DFT results

## ordered MgSn₀.₅Si₀.₅N₂ in I4̄, neutral Si vacancy (V_Si), periodic cell with 32 atoms
PBE+D3(BJ) results
remark: doubtful
theoretical largest Eg near the Fermi energy: 0.493 eV

## Cs₂TiPCl in P6̄m2, As-on-P substitution (As_P), 1/7 substitution
r²SCAN results
DOS near EF (about ±0.4 eV): 0.468 states/eV per atom
spin polarisation of the electronic states near the Fermi level: 77.46 %
total spin magnetic moment of the cell: 13.3 μB
maximum site-projected spin moment: 1.385 μB

## TiNiGe in Pnma, (010) surface, 7.4 Å thin film
LDA results
remark: doubtful: it includes the strain energy of another functional's geometry
surface formation energy: 2.64 J/m2

## AuGa in Pnma, (001) surface, 16.1 Å thin film
optB88-vdW results
remark: doubtful: it includes the strain energy of another functional's geometry
surface formation energy: 1.01 J/m2

## BiSbSe₂Te in R3m
PET-OMat-S+D3(BJ) (machine-learned potential) results
bulk modulus B: 31 GPa
lab value: BiSbSe2Te (alloy, R-3m): bulk modulus 46.5 GPa (high-pressure X-ray diffraction)

## Ni2GeSi in Pmn21, (100) surface, 6.8 Å film
RPBE results
DOS near EF (about ±0.2 eV): 0.456 states/eV per atom

## PdPtSbSn in P3m1, (112̄0) surface, 4.1 Å thin film
PET-OMAD-S (machine-learned potential) results
surface formation energy: 0.80 J/m2

## MoSe2, V substituting for Mo in a sheet, 25% V
r²SCAN results
EA: 5.53 eV

## Ni4GeSi3 in Pm, Co substituting for Si (site 1 of 3), 1 in 12
MACE-MPA-0 (machine-learned potential) results
substitutional energy: 1.85 eV

## AgLi₃ in Fm3̄m
PBE results
cell parameter a: 6.446 Å
ρ_calc: 3.191 g/cm³
mean distance to the closest neighbouring atom: 2.791 Å
mean interatomic distance between silver and its 8 nearest neighbouring atoms: 2.791 Å
lab value: a = 6.515 Å (X-ray powder diffraction)

## ordered InP₀.₂As₀.₆Sb₀.₂ in R3m, (112̄0) surface, 4.3 Å thin film
PBEsol results
surface formation energy: 0.42 J/m2

## In₃Al₃P₃Sb₂As in P31m, (101̄0) surface, 6.3 Å thin film
RPBE+D3 results
EA: 4.42 eV

## B2 CoFe in Pm3̄m, (110) surface, 6.0 Å thin film
PBE results
total magnetic moment per atom: 2.28 μB/atom

## α-Si3N4 in P31c
r²SCAN results
remark: doubtful
formation energy: -1.33 eV per atom
lab value: formation enthalpy -828.9 kJ/mol (α)

## BiSbSeTe2 in P21/m, sheet, 1 layer
PBE+D3(BJ) results
IP: 5.25 eV

## Al₄N₃P in P3m1, Ge-on-P substitution (Ge_P), 1/4 substitution
PBE+D3 results
remark: doubtful: it includes the strain energy of another functional's geometry
substitutional energy: 1.42 eV